{"compound": "Hg₃ZnS₄", "space_group": "No. 121", "method": "DFT-PBEsol", "formation energy per atom [eV atom⁻¹]": -0.35}
{"compound": "WOF₃", "space_group": "No. 63", "system": "(100)-plane biaxial strain: +0.8%", "method": "r2SCAN+rVV10", "density of states within about 0.2 eV of the Fermi energy [states/eV per atom]": 0.756, "strain energy Es [meV/atom]": 2.149, "average in-plane stress (tensile positive) [GPa]": 3.485}
{"compound": "Si₃CSn₂", "space_group": "No. 44", "method": "HSE03", "remark": "without LO-TO splitting", "highest phonon wavenumber at q = 0 (without LO–TO splitting) [1/cm]": 537}
{"compound": "L21 Cu2ZnAl", "space_group": "Fm-3m", "method": "DFT-PBEsol", "calculated energy gap [eV]": 0.00}
{"compound": "Pt5Ag", "space_group": "Cmmm", "method": "r2SCAN+SOC", "density of states within about 0.2 eV of the Fermi energy [states/eV per atom]": 1.049}
{"compound": "Ag₂CaGeS₄", "space_group": "No. 23", "system": "+0.75% axial strain in the [100] direction", "method": "AM05", "mean atomic volume [Å³ per atom]": 21.3}
{"compound": "orthorhombic palladium monogermanide", "method": "DFT-PBEsol", "mean atomic volume [Å³ per atom]": 15.8, "observed": "volume = 15.75 Å³/atom (diffraction)"}
{"compound": "ilmenite-type zinc metagermanate", "system": "(0001)-plane biaxial strain: +1.2%", "method": "DFT-PBEsol", "lowest q = 0 optical phonon frequency ν_opt (minus sign if imaginary) [1/cm]": 122.3, "direction-averaged optical dielectric constant": 4.553, "isotropically averaged refractive index n(λ → ∞)": 2.134, "birefringence (ne − no)": -0.063}